Computed values

r²SCAN run on AcCsSSe (space group R3m, No. 160) finished: CBM effective mass = 0.58 m_e
HSE run on ilmenite SnZnO₃, Sn-site Sc (ScSn), doped with 12.5% scandium finished: calculated largest gap near EF = 3.170 eV, calculated highest occupied to lowest unoccupied eigenvalue gap = 0.000 eV, total spin magnetic moment of the cell = 1 μ_B, maximum local spin moment = 0.175 μ_B; vs experimental value: undoped SnZnO3 (R-3): band gap 3.7 eV (powder, optical absorption)
r²SCAN run on Zn₂AgAu₂Sr(101̄0) surface (space group P3̄m1, No. 164), film thickness 3.9 Å (remark: doubtful) finished: work function Φ = 4.4 eV
HSE run on Hf16AgAu15In16 (space group I-43m) finished: a-axis length = 12.87 Å
r2SCAN-L run on Ta2Si (space group I4/mcm), Mg substituting for Si, 1 in 8 finished: DOS within ~0.4 eV of EF = 0.601 states/eV per atom
r²SCAN run on NiMn₂Cr(110) surface (space group Fm3̄m, No. 225), film thickness 6.0 Å finished: DOS within ~0.2 eV of EF = 0.582 states/eV per atom, spin polarization ratio near the Fermi energy = 23.20 %, maximum local spin moment = 4.093 μ_B
r²SCAN run on GaBiO₃ (space group R3̄, No. 148) finished: enthalpy of formation = -1.6 eV/atom
r²SCAN run on Al₂IrTi(100) surface (space group I4̄m2, No. 119), film thickness 9.7 Å finished: DOS within ~0.2 eV of EF = 0.577 states/eV per atom